According to HSE06@PBE, the (1 0 0) surface of AlTaO4 (C2/m) (5.8 Å thick film) has a calculated Eg of 6.3 eV.
According to HSE03, the (0 1 0) surface of GeSi2N4 (P21/m) (7.4 Å thick film) has a calculated Eg of 1.9 eV.
At the GGA-PBE level, PdTaNbSe6 (Cm) shows a calculated Eg of 0.0 eV.
At the HSE06@PBE level, the (11-20) surface of InAlN2 (P3m1) (8.3 Å film) shows a calculated Eg of 1.8 eV. As measured, Al0.5In0.5N (alloy, wurtzite, P63mc) has an optical gap of 2.56 eV (film, sputtered on sapphire, degenerate n-type 10^20-10^21 cm-3, Burstein-Moss shifted).
At the HSE06@PBE level, the (0 0 1) surface of orthorhombic InS (7.9 Å thick film) shows a calculated Eg of 1.9 eV. Experimentally, bulk InS (orthorhombic, Pnnm) has a band gap of 2.07 eV (4.2 K).
At the rev-vdW-DF2 level, B4 MgS shows a calculated Eg of 3.4 eV.
At the rev-vdW-DF2 level, ZnSnS2 (R3m) shows a calculated Eg of 0.9 eV.
According to GGA-PBE, a two-dimensional crystal of HfSnS2Se2 (Pm) (2-layer-thick film) has a calculated Eg of 0.0 eV.
According to r²SCAN+D3(BJ)-ATM, a two-dimensional crystal of 3R-WS2 (4-layer-thick film) has a calculated Eg of 1.3 eV. Measurements on WS2 (R3m) find an optical gap of 2.0 eV (nanostructure, 1 layer, 295 K, photoluminescence).
According to PBE0+D3(BJ)-ATM, KLaZrSnO6 (I4/mmm) has a calculated Eg of 6.3 eV.
According to revPBE, the (11-20) surface of CuPt-ordered GaAs0.5Sb0.5 (8.5 Å thick film) has a calculated Eg of 0.9 eV. As measured, bulk GaAs0.5Sb0.5 (alloy, F-43m) has a band gap of 0.81 eV.
At the PBE+D3(BJ) level, a sheet of HfSeTe (P3m1) (1 layer) shows a calculated Eg of 0.0 eV.
According to r2SCAN meta-GGA, Ti2Pd3 (Cmcm) has a calculated Eg of 0.0 eV.
According to HSE06@PBE, Sb2Se3 (Pnma) has a calculated Eg of 1.2 eV. Experiment gives it a band gap of 1.2 eV (orthorhombic, 0 K, approximate).
According to HSE06 hybrid DFT, tetragonal SrHfO3 (I4/mcm) has a calculated Eg of 5.6 eV. Measurements on SrHfO3 (cubic perovskite, Pm-3m) find a band gap of 6.1 eV.
At the GGA-PBEsol level, Cs2SBr3I3 (R3m) shows a calculated Eg of 0.8 eV.
At the GGA-PBEsol level, BiVO4 (P4/nbm) shows a calculated Eg of 1.3 eV.
According to HSE06@PBE, the (1 0 0) surface of Zn3O2S (Imm2) (5.2 Å thick film) has a calculated Eg of 3.3 eV.
At the PBE+D4 level, the (11-20) surface of CSi3 (R3m) (10.0 Å thick film) shows a calculated Eg of 0.0 eV.
According to GGA-PBE, SnHfSi2O8 (P-1) has a calculated Eg of 2.6 eV.
At the GGA-PBEsol level, the (10-10) surface of RuNi (R-3m) (6.0 Å thick film) shows a calculated Eg of 0.0 eV.
According to GGA-PBEsol, the (1 0 0) surface of rutile WO2 (P42/mnm) (10.0 Å thick film) has a calculated Eg of 0.0 eV.
At the GGA-PBE level, the (0 1 0) surface of La2YLuO6 (Cm) (3.8 Å thick film) shows a calculated Eg of 2.8 eV.
According to HSE06@PBE, the (0001) surface of α-Ga2O3 (R-3c) (9.0 Å thick film) has a calculated Eg of 4.5 eV. As measured, bulk Ga2O3 (α, corundum, R-3c) has a band gap of 5.1 eV.